Task: estimate the HSE06@PBE result for the (100) surface plane of HfSnO4 in Cmmm (16.9 Å thick).
Answer: calculated band gap 3.10 eV

Q: What does LDA give for SnBi in I-4m2?
A: The calculated band gap is 0.00 eV.

Q: What does r²SCAN+rVV10 give for MgZnO2 in P3m1?
A: The calculated band gap is 2.24 eV.
Experimentally, Mg0.5Zn0.5O (alloy) has a band gap of 4.5 eV (film, metastable solid solution).

Q: What does LDA+U give for the (110) surface of YVO4 in I41/amd (10.1 Å film)?
A: The calculated band gap is 2.86 eV.
In experiments on bulk YVO4 (zircon, I41/amd), the band gap is 3.8 eV (single crystal, optical absorption and reflectance).